DFT results

[SevenNet-0 (machine-learned potential)] Ba2 O3 Sr1 (Immm), Imm2-ordered: mean atomic volume = 21 Å3/atom
[r2SCAN meta-GGA] Pb3 Se1 Te2 (I4/mmm), at a pressure of 3 GPa: mean atomic volume = 31 Å3/atom
[vdW-DF-cx] In2 N7 Sc5 (C2/m), C2/m configuration, 38% heteroatomic pairs: directionally averaged hole effective mass (harmonic mean) = 0.843 m_e
[r2SCAN meta-GGA] Fe1 O12 Y6 (R-3): magnetization M = 0.2 Bohr magnetons per atom
[MACE-MPA-0 (machine-learned potential)] Pd3InSn2 (P6/mmm), on the lattice of Ni3InSn2: elastic stiffness c44 = 65.29 GPa, polycrystalline Poisson's ratio ν (Hill average) = 0.348, longitudinal acoustic velocity (polycrystalline average) = 5.815 km s⁻¹, polycrystalline transverse sound velocity = 2.810 km s⁻¹, Debye characteristic temperature from elastic data = 362.5 K
[HSE03+SOC] C8H9FN2O3 (P-1) (remark: doubtful): electron band mass = 3.80 m_e
[PBEsol+DMFT] Ag5CoAl4 (P4/mmm): maximum dynamically screened moment of a d shell in the paramagnetic state = 1.170 Bohr magnetons, largest unscreened (instantaneous) d-shell local moment = 1.632 Bohr magnetons, ratio of the quasiparticle effective mass to the band mass = 2.812
[HSE06+D3(BJ)] CH3Br (P21/c): calculated min. direct gap = 5.728 eV
[HSE06 hybrid DFT] Ca2 Co2 O5 (P4/mmm) (remark: not the ground state; doubtful): mean atomic volume = 11 Å3/atom [experiment: Ca2 Co2 O5 (Pbcm): volume = 11.94 Å³/atom (100 K, diffraction)]
[HSE06 hybrid DFT] Ba1 Mn1 Sb2 (P4/nmm): magnetization M = 0.0 Bohr magnetons per atom
[LAK] In2 Mg1 N4 Si1 (I-42m), (001) biaxial strain, ε = +0.8%: electron band mass = 0.22 m_e
[MACE-MPA-0 (machine-learned potential)] Li5 O4 Ru1 (C2/m): bulk modulus B = 75 GPa